First-principles data

| crystal | space group | system | theory | remark | result | measured |
|---|---|---|---|---|---|---|
| MoReS₂Se₂ | P6̄m2, No. 187 | +3.6% biaxial strain in the (0001) plane | LDA | - | density of states within about 0.2 eV of the Fermi level 0.611 states/eV per atom | - |
| Ti₃SnO₈ | C2/m, No. 12 | - | LDA | - | volume 10.6 Å³/atom | - |
| SrPbTi2O6 | Pmm2 | - | PBE0 | - | computed smallest direct gap 5.001 eV | - |
| Rb₆GaAlO₆ | Cm, No. 8 | - | PBE | - | lattice constant a 7.395 Å; lattice constant b 11.68 Å; lattice constant c 6.927 Å; density 4.032 g/cm³; mean distance to the nearest neighbour 2.252 Å; β of the conventional cell 103.9 ° | - |
| Pb₂TiVO₆ | P4/mmm, No. 123 | - | LDA | - | computed band gap 0.00 eV | - |
| CoZn₂O₃ | Cm, No. 8 | - | SevenNet-l3i5 (machine-learned potential) | - | shear modulus (Hill average) 29.44 GPa; Young's modulus (Hill average) 81.52 GPa; Poisson's ratio (Hill average) 0.385; longitudinal speed of sound in a polycrystal 5.442 km/s; transverse speed of sound in a polycrystal 2.356 km/s; elastic Debye temperature 342.3 K | - |
| In₂GaAlN₄ | P3m1, No. 156 | P3m1 order with 30% unlike pairs | PBEsol | - | energy relative to the P3m1 order with 20% unlike pairs -2.071 meV/atom | - |
| YScBi₂O₆ | R3, No. 146 | - | LDA | - | hole mass (harmonic mean over directions) 0.690 m_e | - |
| TiWO₅ | I4mm, No. 107 | - | PET-OMAD-S (machine-learned potential) | without LO-TO splitting | top optical phonon 1010 cm-1 | - |
| CuAl₄ | Ccce, No. 68 | - | vdW-DF | doubtful: the k-mesh, or the interpolation on it, may be too coarse | density of states within about 0.2 eV of the Fermi level 0.347 states/eV per atom | - |
| Ca₂FeMoO₆ | P2₁/c, No. 14 | - | r2SCAN | - | net moment 0.00 μB/atom | net moment 0.36 μB/atom (give or take 0.1, with Fe on 4% of the Mo sites, at 5 K, by SQUID magnetometry, on a polycrystal) |
| L12 Fe₃Ni | Pm3̄m, No. 221 | -1% uniaxial strain along [001] | EAM (force field) | - | volume 10.5 Å³/atom | - |
| Sc₃InAl₃N₇ | I4mm, No. 107 | - | PET-OMat-S+D3(BJ) (machine-learned potential) | - | lowest optical phonon at the zone centre (negative if imaginary) -58.88 cm⁻¹ | - |
| sillimanite (Al₂SiO₅) | Pnma, No. 62 | -0.8% biaxial strain in the (100) plane | mBJ | - | computed band gap 7.36 eV | unstrained Al2SiO5 (Pnma): band gap 9.1 eV (single crystal, XPS valence edge plus core-level electron energy loss onset) |
| AlBi₂FeO₆ | R3, No. 146 | - | PBE | - | density 8.076 g/cm³; mean distance to the nearest neighbour 2.005 Å; lattice constant a 5.540 Å; lattice constant c 13.85 Å; mean distance from the Al site to its 6 nearest neighbours 1.953 Å | - |
| Pb2ZrSnO6 | R3m | -1.6% biaxial strain in the (0001) plane | PBE | - | hole mass (harmonic mean over directions) 0.813 m_e | - |
| Ni3Pt | Pm-3m | on the lattice of Ni3Fe | PBEsol | - | lowest optical phonon at the zone centre (negative if imaginary) 189.9 cm⁻¹ | - |
| Rb2Mg2SbBi | P4mm | on the lattice of K2Mg2SbBi | GW (G0W0@PBE) | - | computed band gap 1.28 eV | - |
| ordered Sn₀.₁Si₀.₄Ge₀.₅ | I4̄, No. 82 | +0.8% uniaxial strain along [001] | LDA | - | hole mass (harmonic mean over directions) 0.148 m_e; energy relative to the unstrained cell 0.483 meV/atom; uniaxial stress, positive in tension 0.887 GPa | - |
| Y₂PdInPb₄ | P4/mmm, No. 123 | - | PET-OMAD-S (machine-learned potential) | - | bulk modulus 62 GPa | - |
| RbVCrO6 | Imma | - | PET-OMat-S (machine-learned potential) | - | shear modulus (Hill average) 82.87 GPa; Young's modulus (Hill average) 201.0 GPa; Poisson's ratio (Hill average) 0.213; longitudinal speed of sound in a polycrystal 7.644 km/s; transverse speed of sound in a polycrystal 4.617 km/s; elastic Debye temperature 638.2 K | - |
| ordered Sc₀.₅Al₀.₅N | R3̄m, No. 166 | - | AM05 | - | volume 9.7 Å³/atom | - |
| In₄GaAlN₆ | P3m1, No. 156 | - | PBEsol | - | lowest optical phonon at the zone centre (negative if imaginary) 50.63 cm⁻¹ | - |
| PdAu | R3̄m, No. 166 | +0.75% biaxial strain in the (0001) plane | BLYP | - | volume 17.9 Å³/atom | - |
| ordered In₀.₇₅Ga₀.₂₅Te | P3m1, No. 156 | -1% biaxial strain in the (0001) plane | PBE+D3(BJ) | - | lattice constant a 4.208 Å; lattice constant c 17.48 Å; density 5.729 g/cm³; mean distance to the nearest neighbour 2.754 Å; shortest distance from Ga to its first shell of neighbours 2.620 Å; longest distance from Ga to its first shell of neighbours 2.724 Å | - |
| Al₂TaBiO₈ | P2, No. 3 | - | PBE | doubtful | hole mass (harmonic mean over directions) 1.368 m_e | - |
| WNbC₂ | P4/mmm, No. 123 | - | r2SCAN | - | elastic Debye temperature 622.0 K | - |
| NaBaNbBiO6 | F-43m | at 4 GPa | PBE | - | density of states within about 0.2 eV of the Fermi level 0.177 states/eV per atom | - |
| Al3PAs2 | P3m1 | at 3 GPa | PBEsol | - | lowest optical phonon at the zone centre (negative if imaginary) 60.92 cm⁻¹; mean electronic relative permittivity 8.976 | - |
| Cd₂SO | P4/mmm, No. 123 | +1% biaxial strain in the (110) plane | PBE | - | computed band gap 0.00 eV | - |
| arsenic monoselenide (AsSe) | P3̄m1, No. 164 | - | PBE+D3(BJ) | - | computed band gap 0.00 eV | AsSe (amorphous): optical gap 1.55 eV (298 K, photon energy where absorption coefficient is about 8 cm-1, optical transmission) |
| WTiO4 | Cmmm | -1% biaxial strain in the (010) plane | revPBE | - | volume 11.0 Å³/atom | - |